STi in #187 was studied in PET-OMat-S (machine-learned potential), where its average volume per atom equals 14.9 A^3/atom. Measurements on STi (R-3m) find a volume of 14.86 Å³/atom (diffraction).

Ag2Al2Cu in #71 was studied in SevenNet-l3i5 (machine-learned potential), where its average volume per atom equals 15.9 A^3/atom.

C6Ge2SiSn3 in #8 was studied in PBE, where its average volume per atom equals 14.0 A^3/atom.

Within EAM (force field), MoSi2-type Ni2Ta (remark: doubtful: it relaxed to a cell whose proportions differ from the given one's by over 8%) is found to have an average volume per atom of 12.7 A^3/atom. When it is measured, the volume is 13.23 Å³/atom (diffraction).

C2CaO6Sr in #26 was studied in r2SCAN, where its average volume per atom equals 12.4 A^3/atom. When C2CaO6Sr (Pmc21) is measured, the volume is 12.24 Å³/atom (diffraction).

CoNiSi4 in #166 was studied in PBEsol, where its average volume per atom equals 12.6 A^3/atom.

Within PBEsol, Na2Sb2Se3Te in #6 is found to have an average volume per atom of 26.7 A^3/atom.

Cr5Si2V in #115 was studied in r2SCAN, where its average volume per atom equals 11.4 A^3/atom.

Within rev-vdW-DF2, CaCl2 in R-3m is found to have an average volume per atom of 27.4 A^3/atom. In experiments on CaCl2 (Pnnm), the volume is 28.09 Å³/atom (diffraction).

Ge2PbSi2Sn in #8 was studied in LDA, where its average volume per atom equals 25.9 A^3/atom.

Within r2SCAN, Cd4SeS2Te in Pmm2 is found to have an average volume per atom of 28.5 A^3/atom.

Mo4TaY in #216 was studied in MACE-MPA-0 (machine-learned potential), where its average volume per atom equals 18.3 A^3/atom.

CaO2Sr in #187 was studied in PBEsol, where its average volume per atom equals 15.1 A^3/atom.

Within PBEsol+D3, Li2BaMgP2O8 in P-3 is found to have an average volume per atom of 10.9 A^3/atom.

CNb2S MAX phase was studied in PBEsol, where its average volume per atom equals 13.3 A^3/atom.

La3Y in P63/mmc was studied in PET-OMAD-S (machine-learned potential) (remark: doubtful: it relaxed to a cell whose proportions differ from the given one's by over 8%), where its average volume per atom equals 33.6 A^3/atom.